Simulation summary

Task: estimate the GGA-PBEsol result for CsRbSnI$_{6}$ in F$\bar{4}$3m.
Answer: E$_{form}$ -1.1 eV per atom

Q: What does optB88-vdW give for an atomically thin sheet of TiSnSe$_{4}$ in Pmn2$_{1}$ (number of layers: 1)?
A: The E$_{form}$ is -0.6 eV per atom.

Q: What does PET-OMat-S (machine-learned potential) give for Fe$_{2}$CoPd in P4/mmm?
A: The E$_{form}$ is 0.0 eV per atom.

Task: estimate the PET-OMAD-S (machine-learned potential) result for TiNbGe2Si2 in F222.
Answer: E$_{form}$ -0.6 eV per atom

Task: estimate the r²SCAN+SOC result for TaW3GeSi7 in Cm (remark: doubtful: it includes the strain energy of another functional's geometry).
Answer: E$_{form}$ -0.3 eV per atom

Task: estimate the GGA-PBE result for ordered Hf$_{0.5}$Zr$_{0.5}$O$_{2}$ in P2$_{1}$/m.
Answer: E$_{form}$ -3.4 eV per atom

When Ag2SeO4 (Fddd) is measured, the formation enthalpy is -420.5 kJ/mol (compiled standard enthalpy of formation).
Task: estimate the SevenNet-l3i5 (machine-learned potential) result for Ag$_{2}$SeO$_{4}$ in Fddd.
Answer: E$_{form}$ -0.4 eV per atom

Task: estimate the MACE-MPA-0 (machine-learned potential) result for DyLaRu$_{6}$B$_{3}$C in P$\bar{6}$m2.
Answer: E$_{form}$ -0.4 eV per atom

Q: What does RPBE give for ordered Sn$_{0.5}$Ge$_{0.25}$Si$_{0.25}$ in R3m?
A: The E$_{form}$ is 0.1 eV per atom.

Task: estimate the revPBE result for GaAlPSb in P3m1 (remark: doubtful: it includes the strain energy of another functional's geometry).
Answer: E$_{form}$ -0.2 eV per atom

Task: estimate the r²SCAN+D3(BJ) result for an atomically thin sheet of ordered WS$_{1.5}$Te$_{0.5}$ in Pmn2$_{1}$ (number of layers: 1).
Answer: E$_{form}$ -0.7 eV per atom

Q: What does GGA-PBE give for SnSiS$_{3}$ in R3c (remark: doubtful: it includes the strain energy of another functional's geometry)?
A: The E$_{form}$ is -0.4 eV per atom.

Q: What does LDA give for InAlAsSb in P3m1 (remark: doubtful: it includes the strain energy of another functional's geometry)?
A: The E$_{form}$ is -0.2 eV per atom.

Q: What does GGA-PBE give for ordered Sn$_{0.5}$Ge$_{0.5}$O$_{2}$ in Pmmm (remark: doubtful: it includes the strain energy of another functional's geometry)?
A: The E$_{form}$ is -1.5 eV per atom.

Task: estimate the r²SCAN result for AgTe$_{3}$ in Im$\bar{3}$m (remark: doubtful: it includes the strain energy of another functional's geometry).
Answer: E$_{form}$ 0.0 eV per atom

Q: What does r²SCAN+D3(BJ) give for ordered Mg$_{0.2}$Zn$_{0.8}$O in R3m (remark: doubtful: it includes the strain energy of another functional's geometry)?
A: The E$_{form}$ is -1.9 eV per atom.

Task: estimate the TPSS result for ZnCdGa$_{4}$O$_{8}$ in F$\bar{4}$3m (remark: doubtful: it includes the strain energy of another functional's geometry).
Answer: E$_{form}$ -1.8 eV per atom

Q: What does LAK give for CdHgTe2 in P3m1 (remark: doubtful: it includes the strain energy of another functional's geometry)?
A: The E$_{form}$ is -0.3 eV per atom.

Task: estimate the PET-OMAD-S+D3(BJ) (machine-learned potential) result for ordered GaP$_{0.25}$As$_{0.75}$ in Cm.
Answer: E$_{form}$ -0.3 eV per atom

Task: estimate the MACE-MPA-0 (machine-learned potential) result for monoclinic Ba$_{2}$BiTaO$_{6}$.
Answer: E$_{form}$ -2.7 eV per atom

Measurements on GeBi2Te4 (R-3m) find a formation enthalpy of -149.8 kJ/mol (powder, 298 K, EMF of concentration cells).
Q: What does r²SCAN give for GeBi$_{2}$Te$_{4}$ in R$\bar{3}$m (remark: doubtful: it includes the strain energy of another functional's geometry)?
A: The E$_{form}$ is -0.2 eV per atom.

Q: What does GGA-PBEsol give for Ta4Nb2CN2 in P1?
A: The E$_{form}$ is -0.9 eV per atom.

Task: estimate the PET-OMat-S (machine-learned potential) result for Y$_{2}$Sc$_{5}$N$_{7}$ in R$\bar{3}$m.
Answer: E$_{form}$ -1.9 eV per atom

Task: estimate the PBEsol+D3(BJ) result for ordered In$_{0.5}$Ga$_{1.5}$O$_{3}$ in R3 (remark: doubtful: it includes the strain energy of another functional's geometry).
Answer: E$_{form}$ -1.9 eV per atom

Q: What does PET-MAD-S 1.6 (machine-learned potential) give for Pb$_{3}$S$_{2}$Se in Immm?
A: The E$_{form}$ is -0.7 eV per atom.

Q: What does rev-vdW-DF2 give for CoNi$_{2}$Al$_{3}$ in P$\bar{3}$m1 (remark: doubtful: it includes the strain energy of another functional's geometry)?
A: The E$_{form}$ is -0.6 eV per atom.

Q: What does PET-MAD-S 1.6+D3(BJ) (machine-learned potential) give for an atomically thin sheet of BiSbSeTe$_{2}$ in R3m (number of layers: 1)?
A: The E$_{form}$ is -0.2 eV per atom.

Q: What does GGA-PBEsol give for PdSeTe in Pca21?
A: The E$_{form}$ is -0.3 eV per atom.

Q: What does LDA give for an atomically thin sheet of NbWS$_{4}$ in Cm (number of layers: 1) (remark: doubtful: it includes the strain energy of another functional's geometry)?
A: The E$_{form}$ is -1.1 eV per atom.

Q: What does r²SCAN give for Cs$_{6}$OCl$_{4}$ in R$\bar{3}$c?
A: The E$_{form}$ is -2.0 eV per atom.

Task: estimate the r²SCAN result for Mg$_{2}$Zn$_{2}$S$_{3}$Se in Pmm2.
Answer: E$_{form}$ -1.3 eV per atom

Q: What does r²SCAN give for MgHg$_{2}$Te$_{3}$ in I$\bar{4}$m2?
A: The E$_{form}$ is -0.5 eV per atom.